DFT results

## B19 AuTi
MACE-MPA-0 (machine-learned potential) results
volume: 17.0 Å3/atom
observed: AuTi (Pm-3m): volume 17.23 Å³/atom (diffraction)

## tetragonal rutile stannic oxide, (001) biaxial strain, ε = -0.8%
PBE+D3(BJ) results
volume: 12.3 Å3/atom
observed: unstrained SnO2 (P42/mnm): volume 11.97 Å³/atom (diffraction)

## IrMo in R-3m, (0001) biaxial strain, ε = +1.5%
r2SCAN meta-GGA results
volume: 15.1 Å3/atom
observed: unstrained IrMo (Pmma): volume 14.64 Å³/atom (diffraction)

## Li6NBr3 in I4/m, -1.5% uniaxial strain along [100]
CHGNet 0.3.0 (machine-learned potential) results
volume: 18.0 Å3/atom
observed: unstrained Li6NBr3 (Fm-3m): volume 17.59 Å³/atom (diffraction)

## Ga2InN3 in P3m1, (0001) biaxial strain, ε = +3%
PET-OMAD-S+D3(BJ) (machine-learned potential) results
volume: 13.0 Å3/atom

## Ag2SrSi2 in I4/mmm, (001) biaxial strain, ε = -1%
DFT (PBEsol) results
volume: 19.3 Å3/atom
observed: unstrained Ag2SrSi2 (I4/mmm): volume 20.11 Å³/atom (diffraction)

## Ti4VCN4 in Immm, -1.5% biaxial strain in the (001) plane
DFT (PBEsol) results
volume: 9.0 Å3/atom

## W5HfN6 in P-6m2
PET-OMat-S (machine-learned potential) results
volume: 10.5 Å3/atom

## chalcopyrite copper gallium selenide, at p = 4 GPa
SevenNet-l3i5 (machine-learned potential) results
volume: 21.3 Å3/atom
observed: CuGaSe2 (I-42d) at ambient pressure: volume 21.76 Å³/atom (293 K, diffraction)

## Hf2Ta3N5 in Amm2
DFT (PBEsol) results
volume: 11.0 Å3/atom

## TaScSr2O6 in Amm2
MACE-MPA-0 (machine-learned potential) results
volume: 13.8 Å3/atom

## CuRh in Pmma
PET-OMat-S (machine-learned potential) results
volume: 13.2 Å3/atom

## ordered In0.5Ga0.5As in P3m1
MACE-MPA-0 (machine-learned potential) results
volume: 26.8 Å3/atom

## In5AlAs6 in Cm
DFT (PBEsol) results
volume: 27.1 Å3/atom

## cristobalite-type boron phosphate, (001) biaxial strain, ε = -1%
PET-OMat-S (machine-learned potential) results
volume: 10.8 Å3/atom
observed: unstrained BPO4 (I-4): volume 10.38 Å³/atom (diffraction)

## Nb2TaN3 in Cm
DFT (PBE) results
volume: 10.9 Å3/atom

## NiIrFe2 in P2/m
DFT (PBEsol) results
remark: not the ground state
volume: 11.8 Å3/atom

## cooperite (platinum monosulfide), (001) biaxial strain, ε = +1%
DFT (PBEsol) results
volume: 18.5 Å3/atom
observed: unstrained PtS (P42/mmc): volume 18.36 Å³/atom (diffraction)

## Nb3Ga3N8 in Pm, (100) biaxial strain, ε = -2%
DFT (PBE) results
volume: 14.0 Å3/atom

## In5As2Sb3 in R3m, at 2 GPa
DFT (PBEsol) results
volume: 31.3 Å3/atom

## ZrHfCN in R3m, (0001) biaxial strain, ε = -0.75%
DFT (PBEsol) results
volume: 11.9 Å3/atom

## zinc-blende boron phosphide
DFT-LDA results
volume: 11.3 Å3/atom
observed: volume 11.68 Å³/atom (diffraction)

## NbTi3C4 in P-43m, uniaxially strained by +1% along [110]
SevenNet-l3i5 (machine-learned potential) results
volume: 13.5 Å3/atom

## orthorhombic platinum silicide in Pnma, (001) biaxial strain, ε = -2%
PET-OMAD-S (machine-learned potential) results
volume: 14.6 Å3/atom
observed: unstrained PtSi (Pnma): volume 14.79 Å³/atom (diffraction)

## cubic PbHfO3 in Pm-3m
CHGNet 0.3.0 (machine-learned potential) results
volume: 14.3 Å3/atom
observed: PbHfO3 (Pbam): volume 14.10 Å³/atom (100 K, diffraction)

## NbW3Se8 in Pmm2, +2.4% uniaxial strain along [100]
PBE+D3(BJ) results
volume: 20.4 Å3/atom

## paratellurite (tellurium dioxide)
SevenNet-l3i5 (machine-learned potential) results
volume: 15.7 Å3/atom
observed: volume 14.70 Å³/atom (diffraction)

## SnHf2GeO8 in Immm, uniaxially strained by -2.4% along [100]
SevenNet-l3i5+D3(BJ) (machine-learned potential) results
volume: 11.7 Å3/atom

## ordered RuGe0.25Si0.75 in R3
r2SCAN meta-GGA results
volume: 13.4 Å3/atom

## InF3 (indium(III) fluoride) in Pm-3m, (110) biaxial strain, ε = -1%
MACE-MPA-0+D3(BJ) (machine-learned potential) results
volume: 18.3 Å3/atom
observed: unstrained InF3 (R-3c): volume 15.19 Å³/atom (diffraction)

## thortveitite-type indium germanate in C2/m, at p = 6 GPa
DFT (PBEsol) results
volume: 12.5 Å3/atom
observed: In2Ge2O7 (C2/m) at ambient pressure: volume 12.54 Å³/atom (diffraction)

## layered LiTiO2 in R-3m, -1.6% uniaxial strain along [1-100]
PET-MAD-S 1.6 (machine-learned potential) results
volume: 8.9 Å3/atom